Simulation summary

Within LDA, wurtzite zinc telluride is found to have a volume of 27.3 Å³ per atom. Experiment gives ZnTe (P63mc) a volume of 27.59 Å³/atom (diffraction).
Within PBE, ScLaBiFeO6 [R3, No. 146] (biaxially strained by +2.4% in the (0001) plane) is found to have a highest spin magnetic moment among all atomic sites of 3.916 μ_B.
Within PBEsol, TiMoN2 [P-6m2, No. 187] (remark: doubtful: it includes the strain energy of another functional's geometry) is found to have an E_f of -1.16 eV atom⁻¹.
monoclinic zirconium(IV) oxide [P2_1/c, No. 14] was studied in LDA (remark: doubtful), where its average nearest-neighbor distance ⟨dNN⟩ equals 2.059 Å and its shortest Zr–neighbor distance in the first coordination shell equals 2.028 Å.
NaSr2SiCl [P4mm, No. 99] was studied in r2SCAN+D3(BJ), where its N(E) within ~0.2 eV of EF equals 0.228 states/eV per atom.
ZrSn2S6 [C2/m, No. 12] (biaxially strained by -2.25% in the (001) plane) was studied in rev-vdW-DF2, where its volume equals 22.3 Å³ per atom.
ordered Hg0.5Zn0.5Se [P3m1, No. 156] was studied in PBE0, where its theoretical lowest direct band-gap energy E_dir equals 1.328 eV.
Within PBE+D3(BJ)+SOC, rock-salt KBr [Fm-3m] is found to have a harmonic mean of the directional hole effective masses of 1.376 mₑ.
Within EAM (force field), Co2CuAl2 [R-3m] (-3.6% biaxial strain in the (0001) plane) is found to have a ΔE vs. the undeformed cell of 19.76 meV per atom and a mean in-plane stress σ∥ (positive = tensile) of -7.244 GPa.
Within HSE06, Al2O3 (aluminum(III) oxide) [R-3, No. 148] is found to have a theoretical lowest direct band-gap energy E_dir of 7.789 eV. As measured, Al2O3 (R-3c) has a band gap of 9.0 eV.
Within r2SCAN+D4, Li2AgBi [F-43m] is found to have a N(E) within ~0.2 eV of EF of 0.020 states/eV per atom.
Within HSE06@PBE, ordered In0.5Ga0.5S0.125Se0.875 [Pm, No. 6] (under uniaxial strain of -2.4% in the [010] direction) is found to have a theoretical bandgap energy of 1.40 eV.
Within PET-OMat-S (machine-learned potential), Ga3Sb2PAs4 [R3m] is found to have a volume of 27.7 Å³ per atom.
Within r2SCAN, a sheet of Hf2SnTiS8 is found to have an electron affinity of 5.74 eV.
Within LAK, Pt3Cu [Pmmm, No. 47] (under 10 GPa) is found to have a N(E) within ~0.2 eV of EF of 1.226 states/eV per atom.
Within PBE+D3(BJ), ordered MoSe1.25Te0.75 [Pm, No. 6] (remark: doubtful) is found to have a CBM effective mass of 0.69 mₑ.
Ni3Cu3Sn2 [Pm, No. 6] was studied in MACE-MPA-0 (machine-learned potential), where its volume equals 13.6 Å³ per atom.
InN (indium mononitride) [P-6m2, No. 187] was studied in PBEsol, where its avg. Fermi velocity vF equals 4.094 10⁵ m/s and its ΔE relative to the WZ phase equals 535.6 meV per atom.
Within PBE, a sheet of Ge (germanium) is found to have a N(E) within ~0.2 eV of EF of 0.148 states/eV per atom and an in-plane ⟨Y2D⟩ of 50.16 N/m.
Within SevenNet-l3i5 (machine-learned potential), ordered W0.5Mo0.5Te2 [Pm, No. 6] (remark: doubtful: it includes the strain energy of another functional's geometry) is found to have an E_f of -0.20 eV atom⁻¹.
Pb4SnTe5 [I4/mmm, No. 139] was studied in HSE06, where its theoretical bandgap energy equals 0.73 eV. When Pb0.8Sn0.2Te (alloy, Fm-3m) is measured, the band gap is 0.21 eV (300 K, p-type, electrolyte contact, near-surface region, capacitance-voltage extrapolation).
Within PET-OMat-S (machine-learned potential), Zr3CoNi4Si4 [Pm, No. 6] is found to have a bulk modulus K of 161 GPa.
Zr3CN2 [C2/m] was studied in PW91 (remark: doubtful: it includes the strain energy of another functional's geometry), where its E_f equals -1.56 eV atom⁻¹.
CuGaS2 (copper thiogallate) [P3m1, No. 156] (biaxially strained by -2% in the (0001) plane) was studied in PBEsol, where its lattice constant a equals 3.675 Å, its unit-cell parameter c equals 6.247 Å, its crystal density equals 4.486 g cm⁻³, its longest S bond length in the first coordination shell equals 2.377 Å and its strain perpendicular to the (0001) plane equals 1.308 %. Experimentally, unstrained CuGaS2 (chalcopyrite, I-42d) has a density of 4.38 g/cm³ (298 K).
Within LDA, ordered Zr0.75Ti0.25Se2 [Pmm2, No. 25] is found to have a theoretical lowest direct band-gap energy E_dir of 0.463 eV.
Within PBE, 8H-zinc monosulfide [P6_3mc, No. 186] (under uniaxial strain of +3% in the [0001] direction) is found to have a lattice constant a of 3.823 Å, a unit-cell parameter c of 25.92 Å, a crystal density of 3.945 g cm⁻³, an average nearest-neighbor distance ⟨dNN⟩ of 2.364 Å, a shortest S–neighbor distance in the first coordination shell of 2.363 Å and a longest S bond length in the first coordination shell of 2.398 Å. As measured, unstrained ZnS (8H, P63mc) has a = 3.82, c = 24.96 Å. As measured, unstrained ZnS (wurtzite, P63mc) has a density of 4.102 g/cm³.
Bi2WO6 [Aea2] (+1.6% uniaxial strain along [001], other dimensions held) was studied in HSE06@PBE, where its theoretical lowest direct band-gap energy E_dir equals 3.555 eV.
Within PBEsol, ordered In0.4Ga0.6As [C2, No. 5] (remark: doubtful: it includes the strain energy of another functional's geometry) is found to have an E_f of -0.25 eV atom⁻¹.
FeNiSSe [Pmm2, No. 25] was studied in rev-vdW-DF2, where its E_f equals -0.41 eV atom⁻¹.
A sheet of ordered PbS0.5Se0.5 (uniaxial strain εxx = +1%, x ∥ shortest lattice vector) was studied in GLLB-SC, where its theoretical bandgap energy equals 2.24 eV.
ordered In0.625Ga0.375S [P3m1, No. 156] was studied in r2SCAN+D3(BJ), where its volume equals 24.4 Å³ per atom.
In4GaAl2P7 [R3m, No. 160] was studied in PET-OMAD-S (machine-learned potential), where its volume equals 23.2 Å³ per atom.